crystal; space group; system; method; remark; result; lab value
Ruddlesden-Popper Sr₂ZrO₄; I4/mmm, no. 139; ε_biax = +2.4% in the (001) plane, all other strains zero; PET-MAD-S 1.6 (machine-learned potential); -; "E(ε) − E(0) 15.28 meV per atom; average in-plane normal stress (+ tensile, − compressive) 6.174 GPa"; -
MgAlSe2I; P2/m; -; B3LYP; -; computed minimum direct band gap 2.704 eV; -
ScInO₃; R3c, no. 161; (101̄0)-plane biaxial strain: -0.75%; GGA-PBEsol; -; "cell length c 14.33 angstrom; mass density 5.702 g/cm3; average distance from each atom to its closest neighbor 2.068 angstrom; shortest O nearest-neighbour distance 2.050 angstrom; longest O–neighbour distance in the first coordination sphere 2.276 angstrom; ε_⊥ (normal to the (101̄0) plane) 0.712 %"; -
Mg2MnP2O8; P21/c; -; PBE+U; -; ΔE_f -2.91 eV per atom; -
Pt2Co2GeSi3; Pm; -; MACE-MPA-0 (machine-learned potential); -; wavenumber of the lowest-lying optical phonon at the Brillouin zone centre (negative if imaginary) 71.44 cm-1; -
Ti₂TaAl₃; Pmmm, no. 47; (100)-plane biaxial strain: +3%; SevenNet-0 (machine-learned potential); -; mean atomic volume 16.7 Å³/atom; -
TaW₂; Fmmm, no. 69; -; EAM (force field); -; mean atomic volume 16.4 Å³/atom; -
HfNbIr₂O₈; C2/m, no. 12; -; MS2; -; electronic density of states near the Fermi level (within about 0.4 eV) 0.279 states/eV per atom; -
ZnCr2O2Se2; Cm; spins ferromagnetic; r²SCAN; -; magnetic moment 0.86 μ_B/atom; -
MgLa₂WO₆; R3̄, no. 148; ε_biax = +3.6% in the (112̄0) plane, all other strains zero; MS2; doubtful: the gap is so narrow that the bands may be crossed or inverted; computed bandgap energy 0.08 eV; -
Sn3HfO8; R-3; -; MACE-MPA-0 (machine-learned potential); -; ΔE_f -2.19 eV per atom; -
cubic antiperovskite Li₃OBr; -; -; DFT-LDA; -; mean atomic volume 11.7 Å³/atom; volume 13.35 Å³/atom (diffraction)
Fe₃NiO₄; Pmmm, no. 47; (001)-plane biaxial strain: -1%; GGA-PBEsol; doubtful; magnetic moment 1.74 μ_B/atom; -
α-CsPbI3; Pm-3m; at 2 GPa; PET-MAD-S 1.6+D3(BJ) (machine-learned potential); -; mean atomic volume 45.4 Å³/atom; CsPbI3 (Pnma) at ambient pressure: volume 44.39 Å³/atom (293 K, diffraction)
In₂GaAl₄P₇; Imm2, no. 44; (001)-plane biaxial strain: -1%; GGA-PBE; -; conduction-band effective mass 0.35 m₀; -
Cd2ZnSe3; P3m1; -; HSE06@PBE; -; computed bandgap energy 1.49 eV; Cd2ZnSe3 (alloy, P63mc): band gap 1.99 eV (295 K, photoluminescence)
TaNb₂VO₁₀; Amm2, no. 38; -; r²SCAN; -; "unit cell dimension a 7.011 angstrom; lattice parameter b 7.032 angstrom; cell length c 9.232 angstrom; mass density 4.216 g/cm3; average distance from each atom to its closest neighbor 1.806 angstrom"; -
layered perovskite KLaTiO₄; -; (001)-plane biaxial strain: -1.6%; SevenNet-0 (machine-learned potential); -; "E(ε) − E(0) 3.458 meV per atom; average in-plane normal stress (+ tensile, − compressive) -2.407 GPa"; -
Co₄GeTi; P6̄m2, no. 187; -; GGA-PBEsol; -; magnetic moment 0.00 μ_B/atom; -
Ce₂HfO₆; Immm, no. 71; -; MACE-MPA-0 (machine-learned potential); -; B_0 198 GPa; -
GeSi₂N₄; P2₁/m, no. 11; (001)-plane biaxial strain: -1.5%; GGA-PBEsol; -; average in-plane normal stress (+ tensile, − compressive) -6.530 GPa; -
ilmenite TiFeO₃; -; -; revTPSS; doubtful: it includes the strain energy of another functional's geometry; total energy with respect to the Cmcm structure -96.21 meV per atom; -
ordered Cd₀.₇₅Zn₀.₂₅S; Pm, no. 6; (001)-plane biaxial strain: -0.5%; GGA-PBEsol; -; mean atomic volume 23.2 Å³/atom; -
L10 PtPd; -; (001)-plane biaxial strain: +0.75%; PET-OMat-S (machine-learned potential); -; "E(ε) − E(0) 0.844 meV per atom; average in-plane normal stress (+ tensile, − compressive) 1.159 GPa"; -